First-principles data

formula & space group & system & method & remark & result & observed \\
\hline
Mg$_6$Ni$_3$Cu$_2$Zn$_2$ & I$\bar{4}$3m & - & DFT-PBE & - & mean atomic volume 15 Å3/atom & - \\
ordered Hf$_{0.5}$Ti$_{0.5}$O$_2$ & I$\bar{4}$m2 & - & GW (G₀W₀@PBE) & - & calculated band gap E$_g$ 4.1 eV & Hf0.5Ti0.5O2 (orthorhombic, Pbcn): optical gap 3.42 eV (film, annealed, indirect allowed transition, XPS Hf:Ti 0.38:0.62, optical absorption) \\
PdPtGeSi & Pm & (001) in-plane biaxial strain of +1.5%, no out-of-plane cell relaxation & SCAN & - & electronic DOS in a window of about ±0.2 eV centered on the Fermi energy 0.242 states/eV per atom & - \\
AgAu$_4$Pd & P$\bar{6}$m2 & - & PET-OMat-S (machine-learned potential) & - & mean atomic volume 18 Å3/atom & - \\
Ru & - & under biaxial strain of +1.5% in the (0001) plane & rev-vdW-DF2 & - & mean atomic volume 14 Å3/atom & unstrained Ru (P63/mmc): volume 13.57 Å³/atom (diffraction) \\
Al$_3$PAs$_2$ & P3m1 & - & PBE+D3(BJ) & - & lowest zone-centre optic mode frequency (negative when imaginary) 65.49 cm⁻¹ & - \\
Bi5SbTe6 & P3m1 & +0.75% biaxial strain in the (0001) plane & HSE06@PBE & doubtful: the gap is so narrow that the bands may be crossed or inverted & calculated band gap E$_g$ 0.0 eV & - \\
MnAs & P6$_3$/mmc & - & DFT-PBEsol & - & electronic DOS in a window of about ±0.2 eV centered on the Fermi energy 0.725 states/eV per atom; avg. Fermi velocity v$_F$ 3.298 10⁵ m/s; spin polarization around the Fermi energy -16.13 %; maximum local spin moment 2.507 Bohr magnetons & ordered moment 2.7 μB (powder, for Mn, 293 K, form factor extrapolated to H = 0, neutron diffraction) \\
HfSnTiN$_3$ & P3m1 & - & MACE-MPA-0 (machine-learned potential) & - & lowest zone-centre optic mode frequency (negative when imaginary) -56.08 cm⁻¹ & - \\
2H-GeC & - & from an initial WZ structure & DFT-PBEsol & - & B$_0$ 186 GPa & - \\
thortveitite-type Sc$_2$Si$_2$O$_7$ & - & under biaxial strain of +3% in the (001) plane & DFT-PBE & - & electron effective mass m* 2.20 m_e & - \\
NbReS$_4$ & - & two-dimensional structure & DFT (r2SCAN) & - & electron affinity χ 4.5 eV & - \\
K2Zn3P2Br2 & Ima2 & - & PBE0@PBE & - & calculated band gap E$_g$ 3.6 eV & - \\
ordered LiTa$_{0.5}$Nb$_{0.5}$O$_3$ & R3 & pressurized to 1.5 GPa & DFT-PBEsol & - & calculated band gap E$_g$ 3.5 eV & - \\
MnS & P6$_3$/mmc & pressurized to 9 GPa & r2SCAN+rVV10 & - & magnetic moment per atom 0.0 μ_B/atom & - \\
InAl3P2As2 & Pm & - & PBE+D3(BJ) & - & mean atomic volume 23 Å3/atom & - \\
HfSi$_5$C$_6$ & P3m1 & - & DFT-PBEsol & doubtful & mean clamped-ion dielectric constant 9.356 & - \\
Rb$_4$Si$_2$GeCS$_2$ & Cm & - & GLLB-SC & doubtful & reciprocal of the direction-averaged inverse hole effective mass 2.074 m_e & - \\
ordered Hf$_{0.5}$Zr$_{0.5}$SeTe & P2/m & -2.4% uniaxial deformation along [001] & DFT (LDA) & - & electronic DOS in a window of about ±0.2 eV centered on the Fermi energy 0.171 states/eV per atom & - \\
La2O3 & P-3m1 & -2.4% biaxial strain in the (10-10) plane & r2SCAN+D4 & - & calculated band gap E$_g$ 4.1 eV & unstrained La2O3 (P-3m1): band gap 5.4 eV \\
NbMnB4 & Pmmm & +1.5% uniaxial strain along [010] & MACE-MPA-0 (machine-learned potential) & - & mean atomic volume 9 Å3/atom & - \\
In & P63/mmc & - & DFT (LDA) & doubtful & electronic DOS in a window of about ±0.2 eV centered on the Fermi energy 0.416 states/eV per atom; avg. Fermi velocity v$_F$ 12.80 10⁵ m/s & - \\
In4NAs3 & Amm2 & - & DFT (LDA) & - & D$_{calc}$ 6.061 g/cm3; average nearest-neighbor distance 2.383 Å; unit-cell edge length a 4.044 Å; b 8.188 Å; lattice parameter c 11.55 Å; mean As-site bond distance (CN = 4) 2.589 Å & - \\
Ti$_2$CGe MAX phase & P6$_3$/mmc & -0.75% uniaxial deformation along [0001] & DFT-PBE & doubtful & N(E$_F$) 0.393 states/eV per atom & - \\
ordered MnSe$_{0.5}$Te$_{0.5}$ & - & two-dimensional structure & DFT-PBEsol & doubtful & work function 4.6 eV & - \\
BiAs$_3$Se$_3$Te$_3$ & - & two-dimensional structure & DFT-PBEsol & doubtful & ionization potential 5.1 eV & - \\
ordered BaZr$_{0.5}$Ti$_{0.5}$O$_3$ & P4/mmm & under biaxial strain of +2.4% in the (001) plane & hybrid DFT (HSE06) & doubtful: it includes the strain energy of another functional's geometry & elastic strain energy 11.88 meV atom⁻¹ & - \\
HfTi$_6$N$_7$ & C2/m & - & GFN1-xTB (tight binding) & - & mean atomic volume 9 Å3/atom & - \\
Sn4GePb3 & Pm & - & LAK & - & electronic DOS in a window of about ±0.2 eV centered on the Fermi energy 0.160 states/eV per atom & - \\
SnPtTe$_4$ & - & two-dimensional structure, biaxial in-plane strain ε = +3.6% & HSE03 & - & ionization potential 5.3 eV & - \\
ordered MgCl$_{1.5}$Br$_{0.5}$ & P$\bar{6}$m2 & - & PET-OMAD-S+D3(BJ) (machine-learned potential) & - & E$_{form}$ -1.7 eV atom⁻¹ & - \\
karrooite (MgTi$_2$O$_5$) & Cmcm & under biaxial strain of -2% in the (100) plane & SCAN & doubtful & reciprocal of the direction-averaged inverse hole effective mass 1.010 m_e & - \\